First-principles data

According to PET-OMAD-S (machine-learned potential), a neutral Sn vacancy (next to 2 Ge, 1 Si and 1 Sn) in SnGeSi in Pm (24-atom cell, from the pure elements) has a formation energy of 2.16 eV. At the DFT-PBEsol level, cubic Nb2PbSrO6 in Fm-3m, cubic shows a transverse speed of sound in a polycrystal of 2.841 km/s and an elastic Debye temperature of 404.3 K. According to LDA+U, monoclinic Cu3In2ScO6 in C2/m, monoclinic has an electron effective mass of 0.47 m_e. At the SevenNet-0 (machine-learned potential) level, cubic NaKSe (110) in F-43m, cubic (7.7 Å film) shows a surface energy of 0.23 J/m2. At the DFT-PBE level, alpha-potassium tetrahydroborate (110) in F-43m, cubic (4.7 Å film) shows a distance between the film's outermost nuclei of 4.044 Å and a shortest distance between two atoms of 1.228 Å. According to revPBE, monoclinic Ca4I5Br3 in Cm, monoclinic (remark: doubtful: it includes the strain energy of another functional's geometry) has a formation energy of -1.77 eV/atom. At the DFT (LDA) level, the point defect Cu_Pb (site 2 of 2) in orthorhombic Ti2ZrPb3O9 in Pmm2, orthorhombic (1 in 6) (remark: doubtful: the run may have ended in a false, metastable or unconverged electronic or spin state) shows a net spin moment of the cell of 0.000 μB and a largest spin moment on one atom of 0.000 μB. According to DFT-r2SCAN, the point defect v_Ti^{0} (site 2 of 2) in orthorhombic Ti3HfSi8 in C222, orthorhombic (36-atom cell, from the pure elements) has a formation energy of 4.13 eV. At the DFT-r2SCAN level, the (11-20) surface of FeCo5 in P-6m2 (4.9 Å film) shows a largest spin moment on one atom of 3.085 μB. According to PBE+D4, a 2D sheet of AlB2N3 (remark: doubtful: the cell and its end members may not have kept one structure) has an energy of mixing from BN and AlN as such sheets of 123.1 meV/atom. According to DFT-PBE, monoclinic GaAlIn6N8 in Cm, monoclinic (remark: doubtful: the gap is so narrow that the bands may be crossed or inverted) has a calculated band gap of 0.14 eV. According to rigid-ion Morse (force field), BaSrZrTiO6 in Pmm2 (remark: doubtful) has a volume of 13.5 Å³/atom. At the r²SCAN+rVV10 level, a 2D sheet of 3R-gallium(II) selenide (3 layers) (remark: doubtful) shows an electron affinity of 3.88 eV. Experimentally, GaSe (phase not stated) has an electron affinity of 3.35 eV. According to DFT-PBEsol, trigonal tellurium in P3_121, trigonal has a volume of 31.7 Å³/atom. As measured, it has a volume of 33.99 Å³/atom (diffraction). According to DFT-HSE06, tetragonal InAlP2 in P-4m2, tetragonal has a calculated band gap of 2.33 eV. As measured, Al0.5In0.5P (alloy, F-43m) has a smallest direct gap of 2.69 eV (film, 5 K). At the optB88-vdW level, the point defect Mo_W in tetragonal tungstic oxide (WO3) in P-42_1m, tetragonal (1 in 8) shows a calculated widest gap near the Fermi level of 1.088 eV and a calculated gap between filled and empty levels of 1.088 eV. When undoped WO3 (phase not stated) is measured, the band gap is 2.7 eV (indirect, approximate).